Simulation summary

Task: estimate the Boltzmann equation in r2SCAN+U result for CaV₂O₉P₂ (space group No. 62).
Answer: relative contribution of phonon coherences to the lattice thermal conductivity at 300 K (BTE, r2SCAN+U) 35.33 % and mode-averaged phonon linewidth normalized by frequency at 300 K in r2SCAN with a Hubbard U correction 3.6 %

Task: estimate the TASK result for AcN (space group P63mc).
Answer: computed offset of the lowest direct gap above the band gap from the TASK meta-GGA 0.68 eV

Task: estimate the r2SCAN, for the best-conducting or the mean polarisation result for Sn₂Mg₂Ba (space group No. 129) (remark: above a zero of ε1 at 0.98 eV that is too damped to count).
Answer: energy of the lowest-lying plasmon mode for the most conducting or the mean polarization 11.17 eV

Task: estimate the Boltzmann equation in r2SCAN, with Au's mass set to 107.9 result for AlGaAu₂O₄ (space group No. 164) (temperature: 300, mass of: Au, mass: 107.9).
Answer: κ_l,avg (300 K, BTE, r2SCAN, mass of one element modified) 26.45 W/(m K), r2SCAN Boltzmann-transport lattice thermal conductivity κ_l along the best-conducting direction at 300 K after mass substitution on one element 26.46 W/(m K), κ_lat along the lowest-conductivity axis (T = 300 K, BTE, r²SCAN, mass of one atomic species changed) 26.44 W/(m K), lattice thermal conductivity anisotropy κ_max/κ_min at 300 K with one element's mass changed (BTE, r2SCAN) 1.00, isotopically pure average lattice thermal conductivity at 300 K (r2SCAN, BTE, one element's mass changed) 26.59 W/(m K) and average phonon linewidth-to-frequency ratio at 300 K from the r2SCAN Boltzmann transport equation with the mass of one element modified 1.10 %

Q: What does G0W0@r2SCAN give for CdAu2GeS4 (space group Pna21)?
A: The G₀W₀ conduction-band complexity factor is 1.2, the G0W0 electron effective mass along the lightest direction is 0.58 m_0, the maximum eigenvalue of the G0W0 electron effective mass tensor is 0.83 m_0, the assured n-type complexity factor calculated with G0W0 is 0.9 and the assured DOS mass m_d* for electrons from G₀W₀ is 0.53 m_0.

Task: estimate the phonons at Γ and the response to a field (r2SCAN) result for GaZnAgS₃ (space group No. 8).
Answer: static dielectric constant used in AMSET 9.0 and effective energy of the polar optical phonons 38 meV

Q: What does r2SCAN+U give for CrMnMg₃₀O₃₂ (space group No. 123)?
A: The ρ_calc is 3.72 g cm⁻³ and the energy relative to competing phases is 24 meV/atom.

Q: What does DFT-r2SCAN give for Zn₅Ca₂Ge (space group No. 11)?
A: The ρ_calc is 5.34 g cm⁻³, the energy relative to competing phases is 62 meV/atom, the cohesive energy per atom is 2.27 eV per atom and the density of states at the Fermi level is 0.28 per eV per atom.

Q: What does DFT-r2SCAN give for Co₃Fe₃Si₂(011̄5) surface (space group No. 160)?
A: The surface energy σ is 2.58 J m⁻².

Task: estimate the DFT-r2SCAN result for Nb₈BaO₁₄(100) surface (space group No. 55).
Answer: WF 5.08 eV

Q: What does r2SCAN, harmonic give for CoHf₆Sb₂ (space group No. 189) (element: Co)?
A: The r2SCAN wavenumber of the lowest Γ-point optical phonon (negative when imaginary) is 86 cm-1, the r2SCAN wavenumber of the highest optical mode at Γ excluding the non-analytical term is 207 cm-1, the lowest cell-doubling phonon frequency (r2SCAN, negative if imaginary) is 53 cm-1, the r²SCAN minimum phonon frequency (negative if imaginary, otherwise set to 0) is 0 cm-1, the highest frequency in the r²SCAN phonon dispersion is 217 cm-1 and the avg. phonon freq. (DFT, r2SCAN) is 129 cm-1.

Task: estimate the Boltzmann equation in r2SCAN result for CaAl2Si2-type Mg₂BaAs₂.
Answer: off-diagonal fraction κ_OD/κ_L at 300 K (BTE, r2SCAN) 0.82 %, κ_L,max/κ_L,min at 300 K (r2SCAN, BTE) 1.31, lowest principal lattice thermal conductivity at 300 K from the phonon Boltzmann equation with r2SCAN force constants 5.11 W/(m K), mean phonon Γ/ω at 300 K (r2SCAN BTE) 1.04 % and orientationally averaged κ_lat at 300 K from r2SCAN 6.15 W/(m K)

In experiments on YbAgSi (P-62m), the volume is 19.04 Å³/atom (diffraction).
Q: What does DFT-r2SCAN give for YbAgSi (space group P-62m)?
A: The mean atomic volume is 19.8 A^3/atom.

Q: What does DD-r2SCANH with spin-orbit coupling give for Ra3WO6 (space group Fm-3m)?
A: The DD-r2SCANH minimum direct gap minus fundamental gap is 0.00 eV.

Q: What does DFT-HSE06 give for HgCdS2 (space group Pna21)?
A: The formation energy from the elements is -0.51 eV per atom.

Q: What does DFT-r2SCAN give for Cu₄Ba₃As₄(601) surface (space group No. 12)?
A: The surface energy σ is 0.59 J m⁻².